BaAuSb in P6$_3$/mmc; r²SCAN+rVV10; formation energy: -1.06 eV atom⁻¹
LiZnI7 in P1; r²SCAN; magnetization M: 0.00 Bohr magnetons per atom
Al$_5$AsO$_9$ in P$\bar{3}$; HSE06; calculated direct band gap: 5.72 eV
Pb2SeBr2 in Pnma; r²SCAN, of the electrons alone, at long wavelengths; birefringence Δn: 0.266; RI: 2.735
RbAu$_3$S$_2$ in P$\bar{3}$m1; r²SCAN+rVV10; formation energy: -0.47 eV atom⁻¹
Cu$_2$ZnGeO$_4$ in Pmn2$_1$; r²SCAN+rVV10; V/N: 11.5 Å³ per atom
ScPtSn in Pnma; r²SCAN; V/N: 19.9 Å³ per atom; vs experiment: ScPtSn (P-62c): volume = 19.13 Å³/atom (diffraction)
LaRuRhSi$_2$ in I$\bar{4}$m2; PBEsol; ρ$_{ph}$(300 K) along the most conductive axis: 10.72 μΩ cm; electrical resistivity anisotropy ratio (max/min): 3.06; resistivity due to phonon scattering at 77 K, calculated with Ziman's formula: 2.74 μΩ cm; temperature coefficient of the phonon-limited resistivity at 300 K: 0.38 % per K; Drude transport lifetime τ$_{tr}$ at T = 300 K: 13.4 fs; DFT-PBEsol intraband plasma frequency: 4.33 eV
NaPdAg$_6$ in Fm$\bar{3}$m, wavelength: 633, thickness: 10; r²SCAN, from the optical spectrum; Drude plasma frequency: 6.08 eV
ScAlCO in P6$_3$mc; r²SCAN; formation energy: -1.92 eV atom⁻¹
LiCaMg$_3$Ge$_3$ in Pmm2; r²SCAN; formation energy: -0.44 eV atom⁻¹
K$_2$TiH$_6$ in Fm$\bar{3}$m; r²SCAN; calculated absorption onset relative to the band gap: 0.12 eV